{"formula": "RbGeBr3", "sg": "Pc", "xc": "r2SCAN+rVV10", "volume [Å³/atom]": 33.9, "expt.": "RbGeBr3 (Pna21): volume 34.80 Å³/atom (diffraction)"}
{"formula": "CsBa4Au5", "sg": "Cmcm", "xc": "DFT (PBE)", "volume [Å³/atom]": 36.0}